DFT results

PET-OMat-S (machine-learned potential) run on chalcopyrite CuInSe2 [No. 122] finished: average volume per atom = 25 A^3/atom [lab value: volume = 24.26 Å³/atom (diffraction)]